{"formula": "ordered Cd0.4Hg0.4Zn0.2Se0.8S0.2", "sg": "No. 8", "xc": "MACE-MPA-0 (machine-learned potential)", "mean atomic volume [Å³ per atom]": 28.2}
{"formula": "AlGaS2Se", "sg": "No. 36", "xc": "MACE-MPA-0+D3(BJ) (machine-learned potential)", "mean atomic volume [Å³ per atom]": 21.0}
{"formula": "Sc4Sb3S", "sg": "No. 65", "xc": "vdW-DF3-opt2", "mean atomic volume [Å³ per atom]": 23.0}
{"formula": "ordered Hf0.5Zr0.5Si2C3", "sg": "No. 8", "xc": "MACE-MPA-0 (machine-learned potential)", "mean atomic volume [Å³ per atom]": 12.0}
{"formula": "Nb4InTe4Se4", "sg": "F-43m", "xc": "DFT (PBEsol)", "mean atomic volume [Å³ per atom]": 25.8}
{"formula": "Co3Ir6ScZr2", "sg": "No. 12", "xc": "BEEF-vdW", "mean atomic volume [Å³ per atom]": 14.9}
{"formula": "HgAu2Li2Hf", "sg": "No. 8", "xc": "HISS", "mean atomic volume [Å³ per atom]": 17.9}
{"formula": "AgScSe2", "sg": "No. 19", "xc": "r2SCAN meta-GGA", "mean atomic volume [Å³ per atom]": 22.3}
{"formula": "Hf8Ni4AsP3", "sg": "Cm", "xc": "r2SCAN meta-GGA", "mean atomic volume [Å³ per atom]": 16.3}
{"formula": "Al3Cu7Ag2", "sg": "No. 44", "xc": "r2SCAN meta-GGA", "mean atomic volume [Å³ per atom]": 13.1}
{"formula": "Sc4AsS3", "sg": "No. 139", "xc": "r²SCAN+D3(BJ)-ATM", "mean atomic volume [Å³ per atom]": 18.2}
{"formula": "Fe2Mg", "sg": "No. 194", "xc": "r²SCAN+rVV10", "mean atomic volume [Å³ per atom]": 14.3}
{"formula": "CuAgBaS2", "sg": "No. 67", "xc": "DFT (PBEsol)", "mean atomic volume [Å³ per atom]": 20.9}
{"formula": "GaAs", "sg": "P42/mnm", "experiment": "GaAs (F-43m): volume = 22.59 Å³/atom (diffraction)", "xc": "CHGNet 0.3.0 (machine-learned potential)", "mean atomic volume [Å³ per atom]": 25.0}
{"formula": "TaNb3C4", "sg": "Pm-3m", "xc": "PET-OMAD-S (machine-learned potential)", "mean atomic volume [Å³ per atom]": 11.0}
{"formula": "SnPbCd2Rb4", "sg": "No. 38", "xc": "vdW-DF-cx", "mean atomic volume [Å³ per atom]": 39.7}